Computed values

zinc monoxide, +1.5% uniaxial strain along [11-20], other dimensions held | PET-OMat-S+D3(BJ) (machine-learned potential) | strain-induced change in total energy: 1.584 meV per atom | tension-positive uniaxial stress: 2.728 GPa
rhombohedral MoTaCSi (#160) | DFT (LDA) (remark: doubtful: it includes the strain energy of another functional's geometry) | formation energy per atom: -0.28 eV/atom
BiGaTe3 (bismuth gallium telluride), sheet | r²SCAN+D3(BJ) (remark: doubtful) | IP: 5.12 eV
orthorhombic BaSrRu2O6 (barium strontium ruthenium oxide) (#38), +0.5% uniaxial strain along [001] | DFT-PBEsol | mean atomic volume: 12.5 Å3/atom
orthorhombic Li2CdSnS4 (lithium cadmium tin sulfide) (#31) | DFT-PBEsol | mean atomic volume: 22.3 Å3/atom; vs observed: volume = 22.48 Å³/atom (296 K, diffraction)
omega-titanium | CHGNet 0.3.0 (machine-learned potential) | frequency of the lowest Γ-point optical mode (negative values denote imaginary frequencies): -47.73 cm⁻¹
rhombohedral Cu2TiSnO6 (copper titanium tin oxide) (#146) | DFT-PBE | net spin moment: 0.20 μ_B/atom
tetragonal ordered Ge0.9Si0.1 (#119), +3.6% shear strain between [001] and [100] | Tersoff (force field) (remark: without LO-TO splitting) | highest optical phonon frequency at Γ: 435 cm⁻¹
monoclinic PtPdGeSi (#6), -4.5% biaxial strain in the (100) plane, other dimensions held | PET-MAD-S 1.6 (machine-learned potential) | strain-induced change in total energy: 74.64 meV per atom | average in-plane stress (tensile positive): -19.29 GPa
tetragonal TaNbO5 (tantalum niobium oxide) (#107), at 6 GPa | WC (remark: doubtful) | direction-averaged hole mass mh (harmonic mean): 1.462 m0
WMoS3Se, sheet, +1.6% uniaxial strain in its plane, at right angles to a shortest lattice vector, other dimensions held | DFT-r2SCAN | me*: 0.37 m0
hexagonal indium monophosphide (#187) | GFN1-xTB (tight binding) | mean atomic volume: 20.8 Å3/atom; vs observed: InP (F-43m): volume = 25.03 Å³/atom (diffraction)